According to r2SCAN, B-Ta2O5 (C2/c) (+1% biaxial strain in the (001) plane) has a cell volume per atom of 12 Å3/atom. Measurements on unstrained Ta2O5 (Pmmm) find a volume of 12.73 Å³/atom (diffraction).
According to PBEsol+D3, CsZnInCl6 (P312) has a bulk modulus of 20 GPa.
According to HSE06, WPSe5 (C2/c) has a theoretical electronic band gap of 0.0 eV.
At the PBE0 level, Sn2Pb2SSe3 (P3m1, trigonal) (at 1.5 gigapascals) shows a theoretical minimum direct band gap of 1.843 eV.
According to AM05, the lithium magnesium fluoride Li2MgF4 (Cmmm, orthorhombic) has a conduction-band effective mass of 0.65 mₑ.
According to LDA, the barium indium phosphide Ba2InP2 (Cmc21, orthorhombic) (remark: doubtful) has an electronic density of states near the Fermi level (within about 0.2 eV) of 0.304 states/eV per atom.
According to r2SCAN, intermetallic HfTiNbSn (P4mm, tetragonal) (-1.6% (001) biaxial strain) has an electronic density of states near the Fermi level (within about 0.2 eV) of 0.643 states/eV per atom, a ⟨vF⟩ of 4.099 10⁵ m/s, a strain energy per atom of 6.342 meV/atom and an avg. in-plane stress (+ = tension) of -3.309 GPa.
At the PBEsol level, the chromium nickel sulfide CrNi3S6 (R-3, rhombohedral) (same cell size and shape as CrMn3S6) shows a magnetization M of 0.2 μB per atom.
At the r2SCAN level, the yttrium oxide Y3O2 (R-3m, rhombohedral) shows a bulk modulus of 96 GPa.
At the PBEsol level, intermetallic Nb2MoIr3Co6 (Pmmm, orthorhombic) (-1.2% (001) biaxial strain) shows a lattice parameter a of 3.644 angstrom, a lattice parameter b of 3.650 angstrom, a unit cell dimension c of 11.18 angstrom, a theoretical density of 13.53 g/cm^3, a mean nearest-neighbor separation of 2.555 angstrom and a shortest Nb–neighbor distance in the first coordination shell of 2.520 angstrom.
At the PBEsol level, intermetallic Pd4Au5 (C2/m, monoclinic) shows an electronic density of states near the Fermi level (within about 0.2 eV) of 0.567 states/eV per atom.
According to HSE06+BSE, SnHBr3 (P63, hexagonal) has an EB of the lowest-lying direct exciton of 1.553 eV, a photon energy of the first optically allowed exciton resonance of 2.934 eV and a n(589 nm) with excitonic effects of 1.981.
According to r2SCAN, Ag2LiSbTe4 (I-42m, tetragonal) has a heat of formation of -0.3 eV/atom.
At the PBEsol level, W2Mo2NbCrC6 (Cm, monoclinic) (-2.4% (001) biaxial strain) shows a theoretical electronic band gap of 0.0 eV.
At the MACE-MPA-0 (machine-learned potential) level, CrV2CN2 (Fmmm) (+0.5% biaxial strain in the (001) plane) shows a cell volume per atom of 9 Å3/atom.
According to LDA, the indium tin fluoride In2SnF4 (I4/mmm, tetragonal) has a bulk modulus of 40 GPa.